AlIn4P2Sb3 [#44]
functional: LAK
calculated Eg (direct): 0.629 eV

Ga6PAs5 [C2]
functional: SevenNet-0 (machine-learned potential)
lowest optical phonon frequency at Γ (imaginary shown as negative): 81.64 1/cm

Ti2SnN [P63/mmc], +1% biaxial strain in the (0001) plane
functional: r2SCAN
calculated band gap: 0.00 eV

BaSi2 (barium disilicide) [#212], ε_biax = -1.2% in the (001) plane
functional: evGW@r²SCAN
remark: doubtful
calculated Eg (direct): 0.308 eV
measured: BaSi2 (Pnma): smallest direct gap 1.39 eV (film, 500 nm, 295 K, direct absorption edge from photocurrent spectrum)

AgLiSc2Te4 [#46]
functional: MACE-MPA-0+D3(BJ) (machine-learned potential)
volume per atom: 25.3 Å³ per atom

AlGa2P3 [#8], at 2 gigapascals
functional: PBEsol+D3
direction-averaged hole mass mh (harmonic mean): 0.315 m_0

Sr2CdZnO2Te2 [P3m1]
functional: HSE06
electron effective mass m*: 0.23 m_0

Sn2NiCu2Ag3 [#160], at 16 gigapascals
functional: LDA
volume per atom: 14.1 Å³ per atom

Sn2GeSiN4 [#82]
functional: PET-OMAD-S (machine-learned potential)
E_f: -0.08 eV per atom

CuPtCo5 [#107]
functional: PET-OMat-S (machine-learned potential)
remark: without LO-TO splitting
highest Γ-point phonon frequency: 261 1/cm

Cu2PbGeO4 [#23]
functional: HSE06
calculated band gap: 2.03 eV

Ni4HfMg [#216]
functional: PBEsol
volume per atom: 12.8 Å³ per atom

Ga2ZnV [#119], +2.4% axial strain in the [001] direction
functional: LDA (VWN)
calculated band gap: 0.00 eV

GdNi2P2 [I4/mmm], +1.6% uniaxial strain along [100], other dimensions held
functional: PBEsol
magnetic moment per atom: 1.38 μB/atom

Ag5Ti2 [#139]
functional: PBEsol+DMFT
calculated band gap: 0.00 eV

Al3BNP3 [#8], ε_biax = -1% in the (010) plane
functional: PBEsol
E_onset (α = 10 μm⁻¹): 2.367 eV
reflectivity R(λ = 589 nm): 32.54 %
refractive index at 589 nm: 3.621
imaginary refractive index (589 nm): 0.343
refractive index at 193 nm: 1.798
imaginary refractive index (193 nm): 2.723